Simulation summary

Within r2SCAN, ZnSrO₂ [Pnma] is found to have an electron DOS mass of 0.34 m_e, a smallest principal value of the conduction-band effective mass tensor of 0.31 m_e, an electron effective mass in the heaviest direction of 0.39 m_e, an energy of the next band above the CBM at the same k-point, relative to the CBM of 1.68 eV, a hole density-of-states effective mass of 7.04 m_e and a hole effective mass in the lightest direction of 0.84 m_e.

SnCaI₄ [Pmm2] was studied in r2SCAN, where its electron DOS mass equals 1.16 m_e, its smallest principal value of the conduction-band effective mass tensor equals 0.10 m_e, its electron effective mass in the heaviest direction equals 25.06 m_e, its energy of the next band above the CBM at the same k-point, relative to the CBM equals 1.32 eV, its hole density-of-states effective mass equals 1.00 m_e and its hole effective mass in the lightest direction equals 0.40 m_e.

AuLuO₂ [P6₃/mmc] was studied in r2SCAN, where its electron DOS mass equals 0.69 m_e, its smallest principal value of the conduction-band effective mass tensor equals 0.38 m_e, its electron effective mass in the heaviest direction equals 0.98 m_e, its energy of the next band above the CBM at the same k-point, relative to the CBM equals 1.04 eV, its hole density-of-states effective mass equals 5.18 m_e and its hole effective mass in the lightest direction equals 0.65 m_e.

PbSeO3 [P21/m] was studied in r2SCAN+rVV10, where its electron DOS mass equals 0.66 m_e, its smallest principal value of the conduction-band effective mass tensor equals 0.47 m_e, its electron effective mass in the heaviest direction equals 1.29 m_e, its energy of the next band above the CBM at the same k-point, relative to the CBM equals 0.61 eV, its hole density-of-states effective mass equals 3.17 m_e and its hole effective mass in the lightest direction equals 1.17 m_e.

Tl₃SbS₃ [R3m] was studied in r2SCAN, where its electron DOS mass equals 1.70 m_e, its smallest principal value of the conduction-band effective mass tensor equals 0.83 m_e, its electron effective mass in the heaviest direction equals 0.85 m_e, its energy of the next band above the CBM at the same k-point, relative to the CBM equals 1.48 eV, its hole density-of-states effective mass equals 2.63 m_e and its hole effective mass in the lightest direction equals 0.82 m_e. Experimentally, Tl3SbS3 (R3m) has an electron mass of 0.12 m_e (10 K, from exciton line shapes in wavelength-modulated reflection) and a hole mass of 0.196 m_e (light holes, 10 K, from exciton line shapes in wavelength-modulated reflection).

Within r2SCAN+rVV10, Cs₃Sb₂I₉ [P3̄m1] is found to have an electron DOS mass of 0.33 m_e, a smallest principal value of the conduction-band effective mass tensor of 0.27 m_e, an electron effective mass in the heaviest direction of 0.33 m_e, an energy of the next band above the CBM at the same k-point, relative to the CBM of 0.93 eV, a hole density-of-states effective mass of 2.46 m_e and a hole effective mass in the lightest direction of 0.45 m_e.

Bi₄PbTe₇ [P3̄m1] was studied in r2SCAN, where its electron DOS mass equals 0.27 m_e, its lowest eigenvalue of the electron effective-mass tensor at the r2SCAN level equals 0.21 m_e, its r²SCAN conduction-band effective mass in the heavy-mass direction equals 1.06 m_e, its energy of the next band above the CBM at the same k-point, relative to the CBM equals 0.26 eV, its hole density-of-states effective mass equals 0.18 m_e and its hole effective mass in the lightest direction equals 0.12 m_e. In experiments on Bi4PbTe7 (P-3m1), the electron mass is 0.29 m_e (298 K, effective carrier mass, strongly degenerate n-type, plasma-edge reflectivity).

HgPbCs₂Br₆ [Fm3̄m] was studied in r2SCAN+rVV10, where its electron DOS mass equals 0.59 m_e, its smallest principal value of the conduction-band effective mass tensor equals 0.24 m_e, its electron effective mass in the heaviest direction equals 0.24 m_e, its energy of the next band above the CBM at the same k-point, relative to the CBM equals 3.84 eV, its hole density-of-states effective mass equals 1.43 m_e and its hole effective mass in the lightest direction equals 0.45 m_e.